[DFT (PBEsol)] Ta9C5 (R-3m): K_0 = 275 GPa
[r2SCAN meta-GGA] Sm2O2(O2) (P-3m1): mass per unit volume = 6.88 g/cc, energy above the lowest-energy combination of other phases = 125 meV atom⁻¹
[r2SCAN+rVV10] Rb₃KLi₂Y₂(O₂)F₁₀ (11-1) surface (C2/c): E_surf = 0.5 J/m2
[r2SCAN meta-GGA] NaSb₃Te₂ (P-3m1): net spin moment = 0.0 μB per atom
[r2SCAN, at 300 K with vibrations] 9R-elemental silicon (R-3m): r2SCAN volume at 300 K including vibrational effects = 20.27 A^3/atom; vs experiment: Si (Fd-3m): volume 20.02 Å³/atom (298 K, diffraction)
[r2SCAN meta-GGA] scandium orthotantalate (ScTaO₄) (I4₁/a), (110) surface plane: E_surf = 0.9 J/m2
[r2SCAN meta-GGA] rock-salt zirconium(IV) carbide: charge-current spin polarization P_j (majority spin positive) = 0.00 %, smallest principal plasma frequency = 3.30 eV, maximum directional plasma frequency ω_p,max = 3.30 eV, resistivity × mean free path (ρλ) = 32.0 10⁻¹⁶ Ω m², ρ × λ (best axis) = 32.0 10⁻¹⁶ Ω m², highest ρλ among the transport axes = 32.0 10⁻¹⁶ Ω m²
[r2SCAN meta-GGA] Co3Ga3O8 (R-3m): E_f = -1.7 eV/atom
[r2SCAN meta-GGA] PbDyBi₃Si₃O₁₃ (P6₃): E_f = -2.4 eV/atom
[r2SCAN meta-GGA] Sc-Pd-Ga compound Sc₂PdGa₈ (P4/mmm), (112) surface plane: vacuum work function = 4.3 eV
[r2SCAN+rVV10] Cs₂TlAs₃P₄ (001) surface (Pnma): E_surf = 0.2 J/m2
[r2SCAN+rVV10] CaCo₂SiO₆ (C2/m): mass per unit volume = 4.38 g/cc, energy above the lowest-energy combination of other phases = 45 meV atom⁻¹, cohesive energy E_c = 5.72 eV/atom